CeScSi (I4/mmm): calculated and measured properties

Lattice constant a. Calculations give 4.172 Å with DFT (PBEsol). Experiment gives 4.3 Å (single crystal, single-crystal X-ray photographs) and 4.295 Å (diffraction).

Volume. Calculations give 23.82 Å³/atom with DFT (PBE), 23.49 Å³/atom with MACE-MPA-0 (machine-learned potential), 24.44 Å³/atom with r2SCAN+rVV10, 22.59 Å³/atom with DFT (PBEsol), 23.77 Å³/atom with SevenNet-0 (machine-learned potential) and 24.74 Å³/atom with r2SCAN meta-GGA. Experiment gives 24.26 Å³/atom (diffraction).

Lattice constant c. Calculations give 15.57 Å with DFT (PBEsol). In the lab it is 15.78 Å (Ca2As type).